Computed values

monoclinic Na3MnCr2O6 (space group C2/m, monoclinic) by r2SCAN+U -> average volume per atom 10.3 Å3/atom
cubic SrFeCmHfO6 (space group F-43m, cubic) by r2SCAN+U -> average volume per atom 12.8 Å3/atom
monoclinic Bi2AlS4Cl (space group C2/m, monoclinic) by r2SCAN+rVV10 -> average volume per atom 22.3 Å3/atom
tetragonal Hf2Ru5GaSi2 (space group P4/mbm, tetragonal) by r2SCAN meta-GGA -> average volume per atom 14.8 Å3/atom
Ac2AuO2 (space group I4/mmm) by r2SCAN meta-GGA -> average volume per atom 23.6 Å3/atom
triclinic potassium metaarsenate (space group P-1, triclinic) by r2SCAN meta-GGA -> average volume per atom 17.6 Å3/atom; vs lab value: KAsO3 (P21/c): volume 17.39 Å³/atom (300 K, diffraction)
monoclinic Tl3Ce2MnS6 (space group C2/m, monoclinic) by r2SCAN+rVV10 -> average volume per atom 25.6 Å3/atom
cubic RbTl4F12 (space group Im-3m, cubic) by r2SCAN meta-GGA -> average volume per atom 20.0 Å3/atom
tetragonal Zr2VAl (space group P4/mmm, tetragonal) by r2SCAN meta-GGA -> average volume per atom 19.2 Å3/atom
Na2NbO2(AsO4) (space group C2/c) by r2SCAN meta-GGA -> average volume per atom 13.6 Å3/atom
monoclinic Li3Sc2NpS6 (space group C2/m, monoclinic) by r2SCAN meta-GGA -> average volume per atom 19.2 Å3/atom
trigonal Fe2O(CO3)2 (space group P321, trigonal) by r2SCAN+U -> average volume per atom 17.9 Å3/atom
orthorhombic MgPa2S5 (space group Pbam, orthorhombic) by r2SCAN meta-GGA -> average volume per atom 20.5 Å3/atom
trigonal Cs3TlAu6S5 (space group P31m, trigonal) by r2SCAN+rVV10 -> average volume per atom 31.3 Å3/atom
tetragonal RbLiZnSe2 (space group I-4m2, tetragonal) by r2SCAN meta-GGA -> average volume per atom 24.4 Å3/atom
tetragonal CaPdCuAs2 (space group I-4m2, tetragonal) by r2SCAN meta-GGA -> average volume per atom 18.3 Å3/atom
orthorhombic TlCaZrF7 (space group Cmcm, orthorhombic) by r2SCAN meta-GGA -> average volume per atom 16.4 Å3/atom
cubic RhPdZnIn (space group F-43m, cubic) by r2SCAN meta-GGA -> average volume per atom 15.3 Å3/atom
orthorhombic HfCuGaAl (space group Pmmm, orthorhombic) by r2SCAN meta-GGA -> average volume per atom 15.7 Å3/atom
beta-RbSmMo2O8 by r2SCAN meta-GGA -> average volume per atom 16.7 Å3/atom; vs lab value: volume 16.21 Å³/atom (300 K, diffraction)
rhombohedral Zr2SnP (space group R3m, rhombohedral) by r2SCAN meta-GGA -> average volume per atom 21.2 Å3/atom
monoclinic Cs4CdZnSn2 (space group C2/m, monoclinic) by r2SCAN meta-GGA -> average volume per atom 45.5 Å3/atom
monoclinic (Br5)(AsF6) (space group C2/c, monoclinic) by r2SCAN+rVV10 -> average volume per atom 24.6 Å3/atom
tetragonal YSc2SiC (space group P4/mmm, tetragonal) by r2SCAN meta-GGA -> average volume per atom 18.9 Å3/atom
trigonal Cs3NaHg2F9 (space group P-3m1, trigonal) by r2SCAN meta-GGA -> average volume per atom 18.3 Å3/atom
monoclinic MgGaTe3 (space group P2_1/m, monoclinic) by r2SCAN+rVV10 -> average volume per atom 31.6 Å3/atom
cubic TiRhZn4 (space group F-43m, cubic) by r2SCAN meta-GGA -> average volume per atom 13.8 Å3/atom
cubic Sc3AuN (space group Pm-3m, cubic) by r2SCAN meta-GGA -> average volume per atom 16.8 Å3/atom
TaNb6Zn (space group Amm2) by r2SCAN meta-GGA -> average volume per atom 17.6 Å3/atom
orthorhombic Hf2RhIr (space group Cmcm, orthorhombic) by r2SCAN meta-GGA -> average volume per atom 17.6 Å3/atom
Na2LiNpI6 (space group R3) by r2SCAN+rVV10 -> average volume per atom 37.1 Å3/atom
CaAu4Sn5 (space group Immm) by r2SCAN meta-GGA -> average volume per atom 25.9 Å3/atom